Simulation summary

[HSE06] Mg2Sc2Cu3Zn (P-4m2), on the lattice of Mg2Sc2Au3Zn: calculated electronic band gap = 0.0 eV
[PET-OMat-S (machine-learned potential)] LaCu3 (R-3m, no. 166): formation energy per atom = -0.2 eV/atom
[r²SCAN+D4] zinc-blende GaSb (F-43m), +2% biaxial strain in the (001) plane: cell volume per atom = 29 Å3/atom
[PBEsol] TiIr5P (P4/mmm, no. 123), with the lattice vectors of TiPt5P (remark: without LO-TO splitting): ω_max(Γ) = 306 1/cm
[PBEsol] scheelite scandium vanadate (remark: without LO-TO splitting): ω_max(Γ) = 822 1/cm [experiment: highest zone-centre phonon = 826.1 cm⁻¹ (powder, Raman)]
[PBEsol] AgHg2AlSe3S (Cm, no. 8): cell volume per atom = 25 Å3/atom
[LDA] ordered Al0.5In1.5S2Se (Cm, no. 8) (remark: doubtful: it includes the strain energy of another functional's geometry): enthalpy of mixing ΔH_mix from the I41md end members In2S2Se and Al2S2Se = -3.352 meV per atom
[MACE-MPA-0 (machine-learned potential)] AuZn (Pm-3m, no. 221), with the lattice vectors of AuCu (remark: without LO-TO splitting): ω_max(Γ) = 158 1/cm
[PBEsol] ordered Mg0.5Cd0.5Y (P4mm, no. 99): formation energy per atom = -0.1 eV/atom
[HSE12] ordered Cd0.6Hg0.4Se (I-4m2, no. 119), -1% uniaxial strain parallel to [100]: calculated electronic band gap = 1.0 eV
[r2SCAN] Y3AlN (Pm-3m, no. 221), (111) in-plane biaxial strain of -1.6%: cell volume per atom = 21 Å3/atom
[HSE06] iron monoboride (Cmcm, no. 63), [100]–[001] shear strain: +2.25% (remark: doubtful: the cell isn't fully relaxed; without LO-TO splitting): ω_max(Γ) = 856 1/cm
[r2SCAN] CaSnF6 (Fm-3m, no. 225) (remark: without LO-TO splitting): ω_max(Γ) = 630 1/cm
[PET-OMat-S (machine-learned potential)] EuNiZnAl2 (I4mm, no. 107): formation energy per atom = -0.4 eV/atom
[r2SCAN] InBiO4 (Cmmm, no. 65), (001) in-plane biaxial strain of -0.75% (remark: doubtful): wavenumber of the lowest-lying optical phonon at the Brillouin zone centre (negative if imaginary) = 58.20 1/cm
[r2SCAN] BaCaCdO3 (Cmcm, no. 63) (remark: without LO-TO splitting): ω_max(Γ) = 573 1/cm
[PBEsol+D3] 4H-tin disulfide, [0001]–[1-100] shear strain: +5.4%: ΔE vs. the undeformed cell = 2.451 meV per atom, shear stress τ = 0.572 GPa
[r2SCAN] ordered In0.25Al0.75Sb (Pmm2, no. 25), uniaxial ε_[100] = +1.6%, ε⊥ = 0 (remark: without LO-TO splitting): ω_max(Γ) = 324 1/cm
[MACE-MPA-0 (machine-learned potential)] Ag2VPO6 (C2/m, no. 12), (010) in-plane biaxial strain of -1%: cell volume per atom = 13 Å3/atom [experiment: unstrained Ag2VPO6 (C2/m): volume = 12.33 Å³/atom (diffraction)]
[PET-MAD-S 1.6 (machine-learned potential)] RbSr2Ca3 (P4/mmm, no. 123): wavenumber of the lowest-lying optical phonon at the Brillouin zone centre (negative if imaginary) = 30.62 1/cm
[r2SCAN] Co2RuSi2 (I4/mmm, no. 139) (remark: without LO-TO splitting): ω_max(Γ) = 534 1/cm
[r2SCAN] Pt2Fe5Pd (I4/mmm, no. 139): density of states within about 0.4 eV of the Fermi energy = 0.744 states/eV per atom, spin polarisation in the vicinity of the Fermi level = -66.88 %, maximum zone-centre vibrational frequency of the computational cell = 264.3 1/cm, highest spin moment of any atom = 3.192 μB, enthalpy of mixing ΔH_mix from the Pm-3m end members PtPd3 and PtFe3 = -48.99 meV per atom
[PBEsol0] Ba4RhAsBrCl (P2/m, no. 10), uniaxial ε_[010] = +2%, ε⊥ = 0: calculated electronic band gap = 1.9 eV
[SevenNet-l3i5+D3(BJ) (machine-learned potential)] LuNbS4 (C2/c, no. 15): compression modulus = 75 GPa